formula	space group	system	functional	remark	result	expt.
ordered LaNi₄Al₀.₅Ga₀.₅	#187	-	DFT-LDA	-	formation energy per atom -0.4 eV atom⁻¹	-
Lu₂Mn₅Ga₉	#139	-	GGA-PBE	-	lattice constant a 6.183 angstrom; lattice parameter c 13.29 angstrom	-
TiP	#194	-	GGA-PBEsol	-	formation energy per atom -1.3 eV atom⁻¹	formation enthalpy = -283 kJ/mol, or -1.47 eV/atom (hexagonal, 298 K)
Ba₂ScTaO₆	#38	-	PET-MAD-S 1.6 (machine-learned potential)	-	atomic volume 14 Å³ per atom	-
SnMoTe4	P-6m2	-	rev-vdW-DF2	-	DOS near E_F (about ±0.2 eV) 0.396 states/eV per atom	-
BaSb₂O₆	#162	-	r2SCAN meta-GGA	-	calculated lowest direct bandgap 3.868 eV	-
Pd₂CoNiO₄	#12	-	GGA-PBE	-	formation energy per atom -0.8 eV atom⁻¹	-
rock-salt NaBr	#225	ε_biax = +1.5% in the (111) plane	PET-MAD-S 1.6 (machine-learned potential)	-	energy difference ΔE with respect to the unstrained lattice 1.449 meV per atom; ⟨σ_∥⟩ (tension positive) 0.578 GPa	-
VW2N3	R32	R32 order with 42% unlike pairs	RPBE	-	DOS near E_F (about ±0.4 eV) 0.485 states/eV per atom	-
C15 ZrMo2	Fd-3m	-	GGA-PBE	-	atomic volume 18 Å³ per atom	volume = 18.20 Å³/atom (diffraction)
HfNbO₄	#115	-	revPBE	-	DOS near E_F (about ±0.2 eV) 0.661 states/eV per atom	-
GeHfCSn	#160	-	PET-OMAD-S (machine-learned potential)	without LO-TO splitting	highest-frequency Γ mode without LO–TO splitting 649 1/cm	-
ordered ZnSn₀.₅Ge₀.₅O₃	#146	ε_biax = -0.75% in the (0001) plane	GGA-PBE	-	conduction-band effective mass 0.19 m_e	-
MgSnO₂	#166	-	WC	-	calculated bandgap energy 0.2 eV	-
Sc₂ZrAs₂Se₂	#47	(001) in-plane biaxial strain of +2%, no out-of-plane cell relaxation	PET-OMAD-S (machine-learned potential)	-	energy difference ΔE with respect to the unstrained lattice 11.90 meV per atom; ⟨σ_∥⟩ (tension positive) 4.166 GPa	-
ordered CdSe₀.₅Te₀.₅	#156	-	PBEsol0	-	calculated lowest direct bandgap 1.665 eV	-